Simulation summary

Task: estimate the LDA result for half-Heusler LiZnN.
Answer: bulk modulus B 140 GPa

Q: What does optB88-vdW give for NaCl-type SnS?
A: The bulk modulus B is 52 GPa.
Experiment gives SnS (Pnma) a bulk modulus of 36.6 GPa (synchrotron powder XRD under pressure).

Task: estimate the MACE-MPA-0 (machine-learned potential) result for MgZn5O6 [Cm].
Answer: bulk modulus B 129 GPa

Q: What does vdW-DF2 give for NiAg [R-3m]?
A: The bulk modulus B is 97 GPa.

Q: What does r2SCAN give for simple cubic Sn?
A: The bulk modulus B is 54 GPa.
As measured, Sn (I41/amd) has a bulk modulus of 56.82 GPa (diamond anvil XRD).

Q: What does MACE-MPA-0 (machine-learned potential) give for TaNbCo6 [#225]?
A: The bulk modulus B is 238 GPa.

Q: What does MACE-MPA-0 (machine-learned potential) give for YLuO3 [#156]?
A: The bulk modulus B is 155 GPa.

Task: estimate the MACE-MPA-0 (machine-learned potential) result for Ni2CuAl2 [#156].
Answer: bulk modulus B 124 GPa

Task: estimate the MACE-MPA-0 (machine-learned potential) result for NbTa2MoC4 [#35].
Answer: bulk modulus B 335 GPa

Q: What does PET-OMat-S+D3(BJ) (machine-learned potential) give for PbHgSe2 [#156]?
A: The bulk modulus B is 27 GPa.

Task: estimate the r2SCAN result for C15 LaPt2 [#227].
Answer: bulk modulus B 153 GPa

Q: What does r2SCAN give for chalcopyrite ZnGeP2 [I-42d]?
A: The bulk modulus B is 84 GPa.
In experiments on it, the bulk modulus is 79 GPa (energy-dispersive x-ray diffraction in a diamond anvil cell).

Q: What does PBE give for Co [#225]?
A: The bulk modulus B is 212 GPa.
When it is measured, the bulk modulus is 182 GPa (300 K).

Q: What does PET-OMat-S (machine-learned potential) give for Pt2Cu3Al5 [#123]?
A: The bulk modulus B is 137 GPa.

Task: estimate the PET-MAD-S 1.6 (machine-learned potential) result for Cs2AgScCl6 [#123].
Answer: bulk modulus B 22 GPa

Q: What does PET-OMat-S (machine-learned potential) give for B2 NiAl?
A: The bulk modulus B is 158 GPa.
In the lab, it shows a bulk modulus of 158 GPa.